crystal & symmetry & case & measured & method & remark & result \\
\hline
orthorhombic TaVNb2As2P2 & Pmn21, no. 31 & 2 + 2 superlattice & - & PW91 & - & density of states within about 0.4 eV of the Fermi energy 0.314 states/eV per atom \\
TaVC & P3m1 & - & - & revPBE & - & density of states within about 0.4 eV of the Fermi energy 0.498 states/eV per atom \\
face-centered cubic Pt & - & - & plasma energy 5.15 eV (Drude fit by eye to infrared optical constants) & r²SCAN & - & density of states within about 0.4 eV of the Fermi energy 1.463 states/eV per atom; Drude plasma energy ħω_p averaged over directions 8.807 eV; orientationally averaged ρλ figure of merit 3.614 10⁻¹⁶ Ω m² \\
fcc Ir & - & - & - & rSCAN & doubtful & density of states within about 0.4 eV of the Fermi energy 0.932 states/eV per atom \\
monoclinic SrCaN & P2/m, no. 10 & 1 + 1 superlattice & - & GGA-PBEsol & - & density of states within about 0.4 eV of the Fermi energy 0.323 states/eV per atom \\
tetragonal InSn & P4/mmm, no. 123 & 3 + 3 superlattice & - & GGA-PBEsol & - & density of states within about 0.4 eV of the Fermi energy 0.557 states/eV per atom \\
HfTiSi2 & Cmmm & - & - & GGA-PBEsol & - & density of states within about 0.4 eV of the Fermi energy 0.560 states/eV per atom \\
tetragonal Fe2Co3Ni3 & P-4m2, no. 115 & - & - & GGA-PBE & - & density of states within about 0.4 eV of the Fermi energy 0.879 states/eV per atom; spin polarization around the Fermi energy -52.32 %; max. atomic spin moment ms 2.744 μ_B \\